| compound | symmetry | case | method | remark | result | expt. |
|---|---|---|---|---|---|---|
| BaAl₂HfO₆ | #155 | - | MACE-MPA-0+D3(BJ) (machine-learned potential) | - | formation energy -3.10 eV per atom | - |
| MnP-type FeP | - | -1% isotropic strain within the (001) plane | PET-OMat-S (machine-learned potential) | - | volume 11.2 Å³ per atom | unstrained FeP (Pnma): volume = 11.80 Å³/atom (diffraction) |
| Nb₂IrCo | #123 | - | MACE-MPA-0 (machine-learned potential) | - | bulk modulus 225 GPa | - |
| GaAl₂N₃ | #156 | +1.5% isotropic strain within the (101̄0) plane | DFT-LDA | doubtful | hole mass (harmonic mean over directions) 0.564 m_e | - |